Calculated properties

PBEsol run on MoP₂ (010) in Cmc2₁, no. 36, 5.6 Å film finished: WF = 4.96 eV
PET-OMat-S (machine-learned potential) run on Rb2Sn2Cl5Br in Cmmm finished: atomic volume = 36.3 Å^3/atom
r²SCAN+rVV10 run on NbMoSe₄ in P6̄m2, no. 187 finished: DOS within ~0.4 eV of E_F = 0.373 states/eV per atom
PBEsol run on Sc6GaTe2 in P-62m, neutral Sc vacancy (12-fold site), 27-atom cell finished: mean outward relaxation of the nearest neighbours around the defect = -0.137 angstrom, displacement d_max of the most displaced host atom = 1.017 angstrom
LDA run on SiC in P6̄m2, no. 187, nanosheet, 2 layers finished: cleaving energy = 0.29 J/m^2
PBE run on Cs₂LiCl₃ (110) in Cmcm, no. 63, 12.6 Å film finished: conduction band minimum below the vacuum level = 1.23 eV
WC run on Li2AgSn2 in I41/amd, (001) surface, 9.9 Å film finished: DOS within ~0.2 eV of E_F = 0.531 states/eV per atom
PBEsol+D3 run on Sb2Te3 in Pnma, sheet, 1 layer (remark: doubtful) finished: harmonic mean of the directional hole effective masses = 0.479 m₀
r2SCAN run on β-Mn₂V₂O₇ (010) in C2/m, no. 12, 4.3 Å film finished: surface formation energy = 0.83 J/m^2
PBEsol run on orthorhombic FeSe₂ (010), 17.4 Å film (remark: doubtful: it includes the strain energy of another functional's geometry) finished: surface formation energy = 1.24 J/m^2
PBE0@PBE run on Mg₆SeTe₅ (101̄0) in P3̄m1, no. 164, 3.6 Å film finished: IP = 5.34 eV
PBEsol run on ZrNi2 in Fd-3m, neutral Ni-on-Zr antisite, 24-atom cell finished: DOS within ~0.4 eV of E_F = 0.929 states/eV per atom
rigid-ion Morse (force field) run on B1 MgO (001), 4.2 Å film finished: surface formation energy = 1.10 J/m^2 [experimental value: surface energy 1.15 J/m² ((001) face, extrapolated to 0 K)]
LDA run on CoAl (112̄0) in P6̄m2, no. 187, 4.1 Å film finished: WF = 4.09 eV
PBEsol run on Y₃InN₄ in Pmmm, no. 47 finished: atomic volume = 13.9 Å^3/atom
BLYP run on NaTaO3 in R-3 finished: conduction-band effective mass = 2.26 m₀
optB88-vdW run on WNbO4 in Cmmm, (010) surface, 10.6 Å film finished: DOS within ~0.2 eV of E_F = 0.456 states/eV per atom
r2SCAN run on Ni₂Cu₅ (100) in C2/m, no. 12, 4.1 Å film finished: surface formation energy = 1.97 J/m^2
PBE run on 4H-Ge in P63/mmc, neutral Ge vacancy (site 2 of 2), 32-atom cell, from the pure elements (remark: doubtful) finished: defect formation enthalpy ΔH_f = 2.14 eV
PBEsol run on CrMnB₂ in Amm2, no. 38, neutral chromium-site vacancy (VCr), 24-atom cell finished: DOS within ~0.4 eV of E_F = 0.815 states/eV per atom, spin polarization near the Fermi level = 27.52 %, M_tot per cell = 8.472 μB, max. atomic spin moment m_s = 1.321 μB
RPBE run on CsTlAgTiF₆ in F4̄3m, no. 216 (remark: doubtful: it includes the strain energy of another functional's geometry) finished: Tl₂AgTiF₆–Cs₂AgTiF₆ mixing energy (Fm3̄m endmembers as reference) = 5.453 meV/atom
SevenNet-0 (machine-learned potential) run on Ca₂Ta₂O₇ in Fd3̄m, no. 227 finished: atomic volume = 13.3 Å^3/atom [experimental value: volume 12.67 Å³/atom (diffraction)]
PBE run on galena (PbS) in Fm-3m, (110) surface, 4.2 Å film finished: conduction band minimum below the vacuum level = 3.05 eV [experimental value: PbS (Fm-3m): electron affinity 4.6 eV (300 K)]
PBE+D3 run on HgGeBr₃Cl₃, nanosheet (remark: doubtful) finished: conduction band minimum below the vacuum level = 5.00 eV
PBE run on alpha-PbO2 in Pbcn, (100) surface, 5.1 Å film (remark: doubtful: it includes the strain energy of another functional's geometry) finished: surface formation energy = 1.19 J/m^2
PBE run on NbTaC2 in P4/mmm, (110) surface, 4.4 Å film finished: DOS within ~0.2 eV of E_F = 0.394 states/eV per atom
PBE+D3 run on In₄Al₂Se₃S₃ in Cm, no. 8 finished: harmonic mean of the directional hole effective masses = 0.987 m₀
AM05 run on AlAs, (110) thin film, about 10 Å thick finished: conduction band minimum below the vacuum level = 4.52 eV
PBEsol+D3(BJ) run on ordered Ga₀.₅Al₀.₅P₀.₅Sb₀.₅ (112̄0) in P3m1, no. 156, 12.3 Å film (remark: doubtful: it includes the strain energy of another functional's geometry) finished: surface formation energy = 0.72 J/m^2
PBEsol run on VTaO₄ (100) in I4̄m2, no. 119, 5.8 Å film finished: magnetization M = 0.29 μ_B/atom
PBE run on K₂AgBi in Cmcm, no. 63 finished: lattice parameter a = 10.78 angstrom, lattice constant b = 8.473 angstrom, c-axis lattice parameter = 6.471 angstrom, crystallographic density D_x = 4.439 g/cm^3, average nearest-neighbour interatomic distance = 3.236 angstrom, average distance d_avg from Ag to the 2 nearest atoms = 2.817 angstrom
PBE run on Bi3SbTe6, neutral Sb-on-Bi antisite (site 1 of 3) in a sheet, 20-atom cell finished: conduction band minimum below the vacuum level = 4.50 eV